Within DFT (PBEsol), BaSrMoWO6 (P4mm) (1 + 1 superlattice) is found to have a DOS within ~0.4 eV of EF of 0.350 states/eV per atom.
Within PBE+D3(BJ), a nanosheet of VPO3 (bilayer, parallel stacking, O above subsurface O) (remark: doubtful: the cells may be in different spin or electronic states, so their differences needn't come from the stated change) is found to have an interlayer binding energy of the bilayer of -0.844 J/m2.
InScGaAlO6 (No. 146) (2/2 superlattice) was studied in DFT-LDA (remark: doubtful), where its hole conductivity effective mass (directional harmonic mean) equals 2.788 m_0.
Within MACE-MPA-0+D3(BJ) (machine-learned potential), Ga6P5As (Cm) is found to have a transverse elastic wave velocity in the polycrystal of 3.083 km/s and a Debye temperature derived from elastic moduli of 373.2 K.
Experimentally, PbSe (Fm-3m) has a volume of 28.67 Å³/atom (298 K, diffraction). Within MACE-MPA-0 (machine-learned potential), rock salt lead selenide is found to have a volume per atom of 30 A^3/atom.
ordered In0.5Ga0.5P0.5As0.5 (No. 25) (1/1 superlattice) was studied in r2SCAN meta-GGA, where its transverse elastic wave velocity in the polycrystal equals 2.819 km/s and its Debye temperature derived from elastic moduli equals 322.7 K.
A nanosheet of Bi2Se2Te (parallel bilayer, Se-on-Se stacking) was studied in DFT-LDA, where its VBM depth below vacuum equals 5.9 eV.
Within vdW-DF-cx, TaTiNb2C2 (No. 156) (1/1 superlattice) (remark: doubtful: it includes the strain energy of another functional's geometry) is found to have a ΔHf of -0.6 eV atom⁻¹.
Within DFT (PBE), ordered W0.5Mo0.5SeS (No. 187) (4/4 superlattice) is found to have an electron effective mass of 0.60 m_0.
Within DFT (PBEsol), ordered AgGa0.5Al0.5S2 (No. 82) is found to have a ΔHf of -0.6 eV atom⁻¹.
PtNiZn2 (Pmmm) was studied in DFT (PBE), where its ΔHf equals -0.4 eV atom⁻¹.
Within LDA (VWN)+SOC, a nanosheet of germanium diselenide (GeSe2) (double layer, interlayer rotation 180°, Se over a subsurface Se site) is found to have a DOS within ~0.2 eV of EF of 0.310 states/eV per atom.
Within DFT (PBEsol), ordered HfSi0.5Ge0.5O4 (No. 82) is found to have a volume per atom of 10 A^3/atom.
Mo2AsPO (No. 10) (1/1 superlattice) was studied in DFT (PBEsol), where its mean nearest-neighbour (NN) distance of arsenic for a coordination number of 4 equals 2.535 Å and its mean nearest-neighbour (NN) distance of phosphorus for a coordination number of 4 equals 2.414 Å.
Within DFT (PBE), CeLaTa2S2 (P4mm) is found to have a DOS within ~0.4 eV of EF of 1.495 states/eV per atom.
A nanosheet of magnesium iodide (MgI2) (bilayer, parallel stacking, I above subsurface I) was studied in HSE06 hybrid DFT, where its calculated energy gap equals 4.6 eV.
Within DFT (PBE), AlGaNP (No. 6) (1/1 superlattice) is found to have an average Al nearest-neighbor distance of 1.963 Å and an average Ga nearest-neighbor distance of 2.069 Å.
Within DFT (PBE), FeCoB2 (No. 38) is found to have a calculated energy gap of 0.0 eV.
Within DFT (PBEsol), IrPt (No. 166) (1/1 superlattice) is found to have a ρ × λ parallel to the c axis of 3.896 10⁻¹⁶ Ω m².
Within DFT (PBEsol), ordered Ba0.5Sr0.5WO3 (No. 123) is found to have a calculated energy gap of 0.0 eV.
Within SCAN, LaAgO2 (R-3m) is found to have a calculated energy gap of 3.3 eV.
Co2Pd2BiSbAs2 (No. 25) (1/1 superlattice) was studied in DFT (PBEsol), where its ΔHf equals -0.2 eV atom⁻¹.
Within DFT-LDA, a sheet of BP (two layers, turned 180°, B over B) is found to have a VBM depth below vacuum of 5.4 eV.
Within DFT (PBEsol), GaAlNAs (No. 156) is found to have an a of 3.565 Å, a c-axis length of 5.990 Å, a theoretical density of 4.675 g/cm3, an average nearest-neighbour interatomic distance of 2.060 Å and a mean nearest-neighbour (NN) distance of gallium for a coordination number of 3 of 2.125 Å.